Formula & Symmetry & System & Method & Remark & Result & measured \\
\hline
In3GaO6 & R3 & - & DFT-PBEsol & - & average volume per atom 11.9 A^3/atom & - \\
δ-NW & - & - & AM05 & - & DOS within ~0.2 eV of E_F 0.484 states/eV per atom; mean Fermi velocity ⟨v_F⟩ 7.428 10⁵ m/s; orientationally averaged unscreened plasma frequency 8.537 eV; free-carrier plasma energy in the ab plane 8.294 eV; Drude plasma frequency for light polarized along c 9.005 eV; orientationally averaged ρλ figure of merit 5.212 10⁻¹⁶ Ω m² & - \\
ClHg₂P & R3m & - & DFT-PBEsol & - & calculated energy gap 0.00 eV & - \\
ordered Mg₀.₅Zn₀.₅O & Cm & at 12 GPa & MACE-MPA-0 (machine-learned potential) & without LO-TO splitting & maximum zone-center phonon frequency (no LO-TO splitting) 600 1/cm & - \\
AsB₂GaSb₂ & P3m1 & - & MACE-MPA-0 (machine-learned potential) & doubtful: it relaxed to a cell whose proportions differ from the given one's by over 8% & average volume per atom 19.5 A^3/atom & - \\
TaSbS5 & Amm2 & - & vdW-DF-cx & doubtful & DOS within ~0.2 eV of E_F 0.269 states/eV per atom & - \\
ordered Mg₀.₂₅Zn₀.₇₅O & P3m1 & -1.5% biaxial strain in the (0001) plane & PET-MAD-S 1.6 (machine-learned potential) & - & strain energy E_s 3.734 meV/atom; ⟨σ_∥⟩ (tension positive) -3.428 GPa & - \\
ordered ReS₁.₅Se₀.₅ & - & 2D sheet & DFT-PBEsol & doubtful & WF 4.34 eV & - \\
Se₄Ta & P4/mcc & - & DFT-PBE & - & density 7.110 g/cm^3; average nearest-neighbour interatomic distance 2.610 Å; a-axis lattice constant 5.995 Å; lattice parameter c 6.457 Å; mean Se-site bond distance (CN = 5) 2.808 Å & - \\
CuCr2S4 & C2/m & - & SevenNet-0 (machine-learned potential) & not the ground state & average volume per atom 15.2 A^3/atom & CuCr2S4 (Fd-3m): volume = 16.91 Å³/atom (diffraction) \\
NbTe₆Zr₂ & C2/m & - & DFT-PBEsol & - & average volume per atom 27.2 A^3/atom & - \\
h-BN & - & -1.5% uniaxial strain along [1-100] & GFN1-xTB (tight binding) & - & average volume per atom 9.1 A^3/atom & unstrained BN (P63/mmc): volume = 9.04 Å³/atom (diffraction) \\
ordered GaP₀.₅As₀.₅ & P3m1 & +4.5% biaxial strain in the (0001) plane, other dimensions held & GLLB-SC & - & calculated E_g (direct) 0.875 eV & GaP0.5As0.5 (alloy, F-43m): smallest direct gap = 2.04 eV (polycrystal, 1e+17 carriers per cm³, 300 K, electroreflectance) \\
Se & P3₁21 & -2.4% biaxial strain in the (0001) plane, other dimensions held & r2SCAN+D3(BJ) & doubtful: it relaxed to a cell whose proportions differ from the given one's by over 8% & strain energy E_s 3.741 meV/atom; ⟨σ_∥⟩ (tension positive) -0.841 GPa & - \\
CoFe & Cmmm & +1.5% uniaxial strain along [100] & WC & - & DOS within ~0.2 eV of E_F 0.899 states/eV per atom; mean Fermi velocity ⟨v_F⟩ 3.636 10⁵ m/s; spin polarization near E_F -60.52 %; maximum atom-resolved spin moment 2.580 Bohr magnetons & unstrained Fe0.5Co0.5 (B2, Pm-3m): ordered moment = 3 μB (for Fe, ordered alloy, approximate value, polarised neutron diffraction) \\
ordered Ti₀.₇₅Zr₀.₂₅Si₂ & Cm & - & DFT-PBE & - & average volume per atom 15.0 A^3/atom & - \\